Simulation summary

ordered Zr₀.₅Hf₀.₅N in Pmmn, orthorhombic, -1.5% uniaxial strain along [010] / GGA-PBE / lattice constant a 3.180 Å / lattice constant b 5.386 Å / lattice constant c 5.512 Å / density 10.47 g/cm³ / mean distance to the nearest neighbour 2.262 Å / shortest distance from Zr to its first shell of neighbours 2.296 Å
ordered HgS₀.₅Te₀.₅ in P3m1, trigonal / GGA-PBEsol / lattice constant a 4.381 Å / lattice constant c 7.204 Å / density 7.778 g/cm³ / mean distance to the nearest neighbour 2.620 Å / shortest distance from Te to its first shell of neighbours 2.769 Å / longest distance from Te to its first shell of neighbours 2.813 Å
MoReS2Se2 in P-6m2, +0.5% biaxial strain in the (0001) plane / r2SCAN+D3(BJ) / lattice constant a 3.211 Å / lattice constant c 12.64 Å / density 7.422 g/cm³ / mean distance to the nearest neighbour 2.465 Å / shortest distance from S to its first shell of neighbours 2.413 Å / longest distance from S to its first shell of neighbours 2.413 Å
LiBiHf₂O₆ in C2/m, monoclinic, +1.6% biaxial strain in the (001) plane / GGA-PBE / lattice constant a 10.83 Å / lattice constant b 5.801 Å / lattice constant c 5.350 Å / density 7.084 g/cm³ / mean distance to the nearest neighbour 2.039 Å / shortest distance from Hf to its first shell of neighbours 1.889 Å
orthorhombic CsPbBr3 in Pnma, +1.2% biaxial strain in the (001) plane / GGA-PBEsol / lattice constant a 9.793 Å / lattice constant b 4.597 Å / lattice constant c 16.48 Å / density 5.191 g/cm³ / mean distance to the nearest neighbour 3.092 Å / shortest distance from Br to its first shell of neighbours 2.855 Å [expt.: CsPbBr3 (perovskite, Pnma): a = 5.874 Å (on the paper's own axes); unstrained CsPbBr3 (orthorhombic, Pnma): density 4.86 g/cm³]
YVSe₄ in Cmc2₁, orthorhombic, at 1.5 GPa / GGA-PBE / lattice constant a 4.702 Å / lattice constant b 18.33 Å / lattice constant c 6.491 Å / density 5.412 g/cm³ / mean distance to the nearest neighbour 2.523 Å / mean distance from the V site to its 6 nearest neighbours 2.468 Å
Cd₄S₂SeTe in Cm, monoclinic / r²SCAN / lattice constant a 15.96 Å / lattice constant b 4.336 Å / lattice constant c 7.468 Å / density 5.232 g/cm³ / mean distance to the nearest neighbour 2.607 Å / β of the conventional cell 117.7 °
ordered PbS₀.₇₅Se₀.₂₅ in Cmmm, orthorhombic / GGA-PBEsol / lattice constant a 8.418 Å / lattice constant b 11.90 Å / lattice constant c 4.209 Å / density 7.906 g/cm³ / mean distance to the nearest neighbour 2.957 Å
Sr2Co2O5 in P4/mmm, spins ferromagnetic / GGA-PBE / lattice constant a 5.539 Å / lattice constant c 3.686 Å / density 5.478 g/cm³ / mean distance to the nearest neighbour 2.025 Å
In₂Ga₂PAs₃ in Pm, monoclinic / GGA-PBEsol / lattice constant a 6.759 Å / lattice constant b 4.085 Å / lattice constant c 7.119 Å / density 5.278 g/cm³ / mean distance to the nearest neighbour 2.466 Å / β of the conventional cell 90.09 °
CuCd in Pm3̄m, cubic / r²SCAN / lattice constant a 3.154 Å / density 9.313 g/cm³ / mean distance to the nearest neighbour 2.731 Å / shortest distance from Cu to its first shell of neighbours 2.731 Å / longest distance from Cu to its first shell of neighbours 2.731 Å
BaCd₂S₃ in Cmmm, orthorhombic, at 2 GPa / GGA-PBEsol / lattice constant a 5.157 Å / lattice constant b 15.05 Å / lattice constant c 3.982 Å / density 4.923 g/cm³ / mean distance to the nearest neighbour 2.615 Å / shortest distance from Ba to its first shell of neighbours 3.203 Å
Mg2Ti3O8 in P63mc, +1.5% uniaxial strain along [0001] / GGA-PBEsol / lattice constant a 5.887 Å / lattice constant c 9.495 Å / density 3.731 g/cm³ / mean distance to the nearest neighbour 1.949 Å / shortest distance from Mg to its first shell of neighbours 1.960 Å / longest distance from Mg to its first shell of neighbours 2.120 Å
sodium bismuth disulfide in I4₁/amd, tetragonal / GGA-PBEsol / lattice constant a 5.621 Å / lattice constant c 11.62 Å / density 5.357 g/cm³ / mean distance to the nearest neighbour 2.799 Å / shortest distance from Bi to its first shell of neighbours 2.795 Å / longest distance from Bi to its first shell of neighbours 2.813 Å
In₄Ga₃AlN₈ in P3m1, trigonal / r²SCAN / lattice constant a 3.353 Å / lattice constant c 21.96 Å / density 6.269 g/cm³ / mean distance to the nearest neighbour 2.012 Å / shortest distance from Ga to its first shell of neighbours 1.930 Å / longest distance from Ga to its first shell of neighbours 2.028 Å
Fe₂InO₄ in R3̄m, rhombohedral, spins ferromagnetic / GGA-PBEsol / lattice constant a 3.367 Å / lattice constant c 25.29 Å / density 5.826 g/cm³ / mean distance to the nearest neighbour 1.998 Å [expt.: Fe2InO4 ((1,1)-type, R-3m): a = 3.337 Å]
Pb₄C₃Ge in P4̄m2, tetragonal, +2% biaxial strain in the (001) plane / r²SCAN / lattice constant a 3.954 Å / lattice constant c 11.34 Å / density 8.776 g/cm³ / mean distance to the nearest neighbour 2.394 Å / shortest distance from Ge to its first shell of neighbours 2.703 Å / longest distance from Ge to its first shell of neighbours 2.703 Å
MoCo2 in Fd-3m / GGA-PBEsol / lattice constant a 6.544 Å / density 10.13 g/cm³ / mean distance to the nearest neighbour 2.447 Å / shortest distance from Co to its first shell of neighbours 2.314 Å / longest distance from Co to its first shell of neighbours 2.314 Å
InGa₂AlSb₄ in Cm, monoclinic, at 4.5 GPa / GGA-PBEsol / lattice constant a 14.24 Å / lattice constant b 4.290 Å / lattice constant c 7.412 Å / density 5.721 g/cm³ / mean distance to the nearest neighbour 2.601 Å / shortest distance from In to its first shell of neighbours 2.711 Å
EuPd₄Si₄ in I4/m, tetragonal / PBE+U / lattice constant a 8.387 Å / lattice constant c 4.700 Å
TiTaGe4 in F222 / GGA-PBE / lattice constant a 5.063 Å / lattice constant b 8.699 Å / lattice constant c 8.876 Å / density 8.824 g/cm³ / mean distance to the nearest neighbour 2.649 Å / shortest distance from Ta to its first shell of neighbours 2.668 Å
TaSiC2 in P63mc / GGA-PBEsol / lattice constant a 3.205 Å / lattice constant c 10.98 Å / density 7.926 g/cm³ / mean distance to the nearest neighbour 1.958 Å / shortest distance from Si to its first shell of neighbours 1.918 Å / longest distance from Si to its first shell of neighbours 1.956 Å
ordered Hg₀.₅Zn₀.₅S in P3m1, trigonal, at 2 GPa / GGA-PBEsol / lattice constant a 3.904 Å / lattice constant c 6.539 Å / density 6.352 g/cm³ / mean distance to the nearest neighbour 2.355 Å / shortest distance from S to its first shell of neighbours 2.291 Å / longest distance from S to its first shell of neighbours 2.501 Å
ramsdellite manganese(IV) oxide in Pnma, orthorhombic, -3% biaxial strain in the (001) plane / GGA-PBE / lattice constant a 9.013 Å / lattice constant b 2.784 Å / lattice constant c 4.786 Å / density 4.808 g/cm³ / mean distance to the nearest neighbour 1.880 Å / shortest distance from O to its first shell of neighbours 1.876 Å [expt.: MnO2 (Pnma): a = 9.323, b = 2.848, c = 4.453 Å (diffraction, on the paper's own axes); unstrained MnO2 (ramsdellite, Pnma): density 4.83 g/cm³ (measured specific gravity)]